How well do first-principles methods describe ottemannite Sn2S3 (Pnma)?

### Density
| source | value | notes |
|---|---|---|
| rev-vdW-DF2 | 4.688 g/cm³ | calculated |
| r2SCAN+rVV10 | 4.67 g/cm³ | calculated |
| DFT-PBEsol | 4.843 g/cm³ | calculated |
| HSE06+D3 | 4.97 g/cm³ | calculated |
| rVV10 | 4.518 g/cm³ | calculated |
| lab | 4.806 g/cm³ | ottemannite, calculated from X-ray cell |
| lab | 4.87 g/cm³ | ottemannite, synthetic |

### Formation energy
| source | value | notes |
|---|---|---|
| DFT-PBEsol | -0.446 eV/atom | calculated |
| DFT-r2SCAN | -0.495 eV/atom | calculated |
| r2SCAN+rVV10, corrected for spin-orbit coupling | -0.515 eV/atom | calculated |
| OFR2 | -0.471 eV/atom | calculated |
| DFT (LDA) | -0.459 eV/atom | calculated |
| r2SCAN+D4 | -0.518 eV/atom | calculated |
| DFT-PBE | -0.41 eV/atom | calculated |
| HSE06, corrected for spin-orbit coupling | -0.425 eV/atom | calculated |
| BEEF-vdW | -0.437 eV/atom | calculated |
| r2SCAN, corrected for spin-orbit coupling | -0.483 eV/atom | calculated |
| LAK | -0.463 eV/atom | calculated |
| rVV10 | -0.47 eV/atom | calculated |
| revPBE+D3 | -0.513 eV/atom | calculated |
| PBE0 | -0.437 eV/atom | calculated |
| lab | -63 kcal/mol, or -0.546 eV/atom | formation enthalpy, 298 K |
| lab | -263.59 kJ/mol, or -0.54639 eV/atom | formation enthalpy, 298 K |

### Volume
| source | value | notes |
|---|---|---|
| MACE-MPA-0 (a learned potential that was trained on PBE), at its own relaxed structure and not DFT's | 25.3 Å³/atom | calculated |
| vdW-DF2 | 27.29 Å³/atom | calculated |
| revPBE+D3 | 22.21 Å³/atom | calculated |
| DFT-HSE06 | 25.28 Å³/atom | calculated |
| LAK | 26.34 Å³/atom | calculated |
| HSEsol | 23.27 Å³/atom | calculated |
| PET-MAD (a learned potential that was trained on r2SCAN), at its own relaxed structure and not DFT's | 24.65 Å³/atom | calculated |
| DFT-r2SCAN | 24.86 Å³/atom | calculated |
| DFT-PBEsol | 22.88 Å³/atom | calculated |
| DFT-PBE | 25.52 Å³/atom | calculated |
| DFT (LDA) | 22.11 Å³/atom | calculated |
| r2SCAN0 | 24.88 Å³/atom | calculated |
| AM05 | 23.94 Å³/atom | calculated |
| PBE0 | 25.24 Å³/atom | calculated |
| lab | 23.28 Å³/atom | diffraction |

### Band gap
| source | value | notes |
|---|---|---|
| OFR2 | 0.69 eV | calculated |
| DD-r2SCANH with spin-orbit coupling | 1.38 eV | calculated |
| DFT-PBE | 0.45 eV | calculated |
| GW (G0W0 from r2SCAN) | 1.46 eV | calculated |
| AM05 | 0.64 eV | calculated |
| r2SCAN+rVV10, corrected for spin-orbit coupling | 0.82 eV | calculated |
| DFT-PBEsol | 0.40 eV | calculated |
| DFT-r2SCAN | 1.00 eV | calculated |
| DFT (LDA) | 0.28 eV | calculated |
| vdW-DF-cx | 0.42 eV | calculated |
| HSE06+D3 | 1.05 eV | calculated |
| PBE0 | 2.26 eV | calculated |
| DFT-HSE06 | 1.24 eV | calculated |
| r2SCAN+D4 | 0.93 eV | calculated |
| lab | 1.1 eV | single crystal, 300 K, indirect, XPS and IPES |
| lab | 1.15 eV | powder, optical measurement |
| lab | 1.09 eV | - |
| lab | 1.14 eV | powder, optical measurement |